In experiments on unstrained LaNbO4 (monoclinic fergusonite, C2/c), the band gap is 4.35 eV (powder, UV-vis diffuse reflectance). When tetragonal lanthanum orthoniobate (P-4m2) (constrained to the YNbO4 lattice) is calculated with PBE, the calculated band gap Eg is 1.14 eV. We ran LDA on orthorhombic CuYZn (Imm2) and found that its calculated band gap Eg is 0.00 eV. When monoclinic HfTaTe4 (P2/m) is calculated with PBE, the calculated band gap Eg is 0.00 eV. When La2YLuO6 (Pm) is calculated with B3LYP, the calculated band gap Eg is 5.89 eV.